Computed values

Calculations on ilmenite-type ZnSnO3 (R-3) with DFT-HSE06 yield a calculated bandgap of 3.36 eV. Measurements on it find a band gap of 3.7 eV (powder, optical absorption).
Calculations on triclinic Cd13Sb10 (P-1) with DFT-HSE06 yield a calculated bandgap of 0.53 eV.
Calculations on tetragonal MgMn4Se5 (I-4) with DFT-HSE06 yield a calculated bandgap of 3.38 eV.
With r²SCANh, we obtain for hexagonal Mg3BN3 (P-6m2) a calculated bandgap of 2.53 eV.
Calculations on KNa2Cu3Te3 (P63/mmc) with r²SCAN+rVV10 yield a calculated bandgap of 1.14 eV.
With DFT-r2SCAN, we obtain for hexagonal Pd2V3TeS6 (P-62m) a calculated bandgap of 0.00 eV.
Calculations on rhombohedral Cs2Pb2O3 (R-3m) with DFT-HSE06 yield a calculated bandgap of 1.97 eV.
Calculations on rhombohedral LuMg3 (R-3m) with DFT-r2SCAN yield a calculated bandgap of 0.00 eV.
With DFT-r2SCAN, we obtain for tetragonal La2LuGe2 (P4/mbm) a calculated bandgap of 0.00 eV.
Calculations on orthorhombic CuGaSe2 (Pmc21) with DFT-HSE06 yield a calculated bandgap of 1.08 eV. Experiment gives CuGaSe2 (chalcopyrite, I-42d) a band gap of 1.7 eV.
Calculations on orthorhombic CeCoSi2 (Cmcm) with DFT-PBE yield a calculated bandgap of 0.00 eV.
Calculations on BiHgO2I (Pbcn) with DFT-HSE06 yield a calculated bandgap of 2.19 eV.
Calculations on NdMnPt3B (P6/mmm) with DFT-r2SCAN (remark: 4f levels left out) yield a calculated bandgap of 0.00 eV.
Calculations on monoclinic Y5Ir2 (C2/c) with DFT-r2SCAN yield a calculated bandgap of 0.00 eV.
With DFT-HSE06, we obtain for monoclinic LuS2 (P21/c) a calculated bandgap of 1.22 eV.
With DFT-r2SCAN, we obtain for orthorhombic KCuMnSe2 (Cccm) a calculated bandgap of 1.84 eV.